Computed values

GGA-PBEsol run on AgSn5Sb4 (space group Fmmm) finished: density of electronic states g(E) within roughly 0.4 eV on either side of the Fermi level = 0.486 states/eV per atom
r2SCAN+SOC run on ZrSnTe4 (space group Imma), neutral Sn-on-Te antisite (next to 1 Sn and 2 Zr), 24-atom cell finished: density of electronic states g(E) within roughly 0.4 eV on either side of the Fermi level = 0.370 states/eV per atom
GGA-PBEsol run on perovskite-type TbRh3B, neutral terbium vacancy, 35-site supercell finished: density of electronic states g(E) within roughly 0.4 eV on either side of the Fermi level = 1.762 states/eV per atom, spin polarization ratio near the Fermi energy = -67.21 %, net spin magnetic moment per cell = 39.64 Bohr magnetons, max. atomic spin moment m_s = 6.054 Bohr magnetons
r²SCAN run on monoclinic YPd4Zn8 (space group C2/m), neutral antisite zinc on the palladium sublattice, 26-site supercell finished: density of electronic states g(E) within roughly 0.4 eV on either side of the Fermi level = 0.416 states/eV per atom
WC run on tetragonal ZrAuAl2 (space group P4/mmm), mercury-on-aluminum substitution, 1 out of 16 finished: density of electronic states g(E) within roughly 0.4 eV on either side of the Fermi level = 0.415 states/eV per atom
r²SCAN run on hexagonal Cu3Sn (space group P63/mmc), scandium-on-tin substitution, 1 out of 6 finished: density of electronic states g(E) within roughly 0.4 eV on either side of the Fermi level = 0.299 states/eV per atom
LDA run on Pd4NiCuSn2 (space group Pmmm), Pt substituting for Pd (site 1 of 3), 12.5% Pt finished: density of electronic states g(E) within roughly 0.4 eV on either side of the Fermi level = 0.399 states/eV per atom
GGA-PBEsol run on tetragonal TaNb2Mo5 (space group I4/mmm), neutral molybdenum vacancy (next to 2 Mo, 4 Nb and 2 Ta), 32-site supercell finished: density of electronic states g(E) within roughly 0.4 eV on either side of the Fermi level = 0.685 states/eV per atom
LDA run on tetragonal Al8Si (space group I4/mmm), cadmium-on-aluminum substitution (next to 10 Al and 2 Si), 1 out of 64 finished: density of electronic states g(E) within roughly 0.4 eV on either side of the Fermi level = 0.401 states/eV per atom
HISS run on AlB2-type CrB2 (space group P6/mmm) finished: density of electronic states g(E) within roughly 0.4 eV on either side of the Fermi level = 0.166 states/eV per atom, spin polarization ratio near the Fermi energy = 9.42 %, max. atomic spin moment m_s = 2.558 Bohr magnetons [experimental value: ordered moment 0.5 μB (hexagonal C32 (AlB2-type), single crystal, for Cr, neutron scattering)]
vdW-DF-cx run on trigonal Pt4SSe7 (space group P3m1), bromine-on-selenium substitution (site 1 of 7), 1 out of 21 finished: density of electronic states g(E) within roughly 0.4 eV on either side of the Fermi level = 0.285 states/eV per atom
r2SCAN+rVV10 run on orthorhombic Sr2HfPt4Ge3 (space group C222), iridium-on-platinum substitution (site 1 of 3), 1 out of 12 finished: density of electronic states g(E) within roughly 0.4 eV on either side of the Fermi level = 0.529 states/eV per atom